Q: What does DFT (PBEsol) give for Sc2AsTe [P63/mmc, No. 194] (biaxial ε∥ = -3%, (0001) plane)?
A: The DOS within ~0.2 eV of EF is 0.503 states/eV per atom, the total energy per atom referenced to zero strain is 17.00 meV per atom and the mean in-plane stress (negative in compression) is -4.299 GPa.

Task: estimate the GFN1-xTB (tight binding) result for tungsten(IV) selenide [P63mc, No. 186] (remark: doubtful: it relaxed to a cell whose proportions differ from the given one's by over 8%).
Answer: volume 18.8 Å³/atom
Measurements on WSe2 (P63/mmc) find a volume of 20.26 Å³/atom (diffraction).

Q: What does hybrid DFT (HSE06) give for Sr2Br3Cl [P-4m2, No. 115] (remark: doubtful: it includes the strain energy of another functional's geometry)?
A: The E_mix (ref. SrCl2 and SrBr2, both Fm-3m) is 11.62 meV per atom.

Task: estimate the MACE-MPA-0 (machine-learned potential) result for Sc3SbBi2 [P-3m1].
Answer: volume 26.7 Å³/atom